Crystal & Symmetry & Theory & Calculated band gap [eV] & measured \\
\hline
Ni3LaSi2 & Imma, No. 74 & r2SCAN & 0.00 & - \\
C6ON4 & P2_1/c, No. 14 & HSE06+D3 & 6.06 & - \\
Al2CuAgS4 & I-42m, No. 121 & HSE06 & 2.58 & - \\
AlHg2CuS4 & I-4, No. 82 & DD-RSH-CAM with spin-orbit coupling & 1.82 & - \\
SnMgAg2S4 & P-42m, No. 111 & DD-RSH-CAM with spin-orbit coupling & 2.14 & - \\
BaPH & R3m, No. 160 & HSE06+D3 & 1.40 & - \\
PdK2Se2 & Immm, No. 71 & r2SCAN+rVV10 & 1.03 & - \\
9R lithium metal & R-3m, No. 166 & r2SCAN & 0.00 & band gap = 0 eV (a metal, no gap) \\
Zn7MgO8 & P3m1, No. 156 & r2SCAN & 1.54 & - \\
CdO & Pm-3m & HSE06 & 0.00 & CdO (Fm-3m): optical gap = 2.1 eV (mostly optical values, may exceed electronic gap) \\
NiZnLa2O6 & R-3, No. 148 & HSE06 & 2.15 & - \\
SrSn3Te4 & R-3m & HSE06 & 0.77 & - \\
LaAsP & P2_1/c, No. 14 & HSE06 & 0.30 & - \\
RuTiSi & Pnma, No. 62 & r2SCAN+rVV10 & 0.00 & - \\
double perovskite cesium sodium bismuth chloride & - & r2SCAN+rVV10 & 4.18 & optical gap = 3.1 eV (powder, diffuse reflectance) \\
MoHf3C4 & R-3m, No. 166 & r2SCAN & 0.00 & - \\